ZnSnSSe [P63mc], +0.5% biaxial strain in the (0001) plane by r2SCAN+rVV10 -> volume 26.3 Å³ per atom
ZrGa2-type Al₂Ti, under biaxial strain of +0.75% in the (100) plane by N12 -> volume 15.6 Å³ per atom [experiment: unstrained Al2Ti (Cmmm): volume = 16.09 Å³/atom (diffraction)]
PbRb₂Te₂ [Ibam], under biaxial strain of +1.5% in the (001) plane by PET-OMat-S (machine-learned potential) -> volume 49.5 Å³ per atom
AgTa₅ [C2/m] by HSE06 -> volume 18.0 Å³ per atom
beta-beryllium oxide, under biaxial strain of -0.5% in the (001) plane by PET-OMAD-S+D3(BJ) (machine-learned potential) -> volume 7.0 Å³ per atom [experiment: unstrained BeO (P42/mnm): volume = 6.97 Å³/atom (diffraction)]
AlPt₇ [Fm3̄m], 2 GPa by MS0 -> volume 14.4 Å³ per atom
SnCu₄GeTe₆ [Cm] by PBEsol -> volume 27.1 Å³ per atom
AgAuTi₂ [Pmma] by PET-OMAD-S (machine-learned potential) -> volume 16.4 Å³ per atom
Ni₄Ti₂ZrHfSi₄ [Cm] by PET-OMAD-S (machine-learned potential) (remark: doubtful: it relaxed to a cell whose proportions differ from the given one's by over 8%) -> volume 14.2 Å³ per atom
Ti3Fe2Pt [P4/mmm] by EAM (force field) (remark: doubtful: it relaxed to a cell whose proportions differ from the given one's by over 8%) -> volume 14.7 Å³ per atom
VTiO₄ [I4₁md], ε_[100] = +1%, uniaxial by PBEsol -> volume 10.1 Å³ per atom
Sr₄Se₃ [R3̄m] by PBEsol -> volume 33.5 Å³ per atom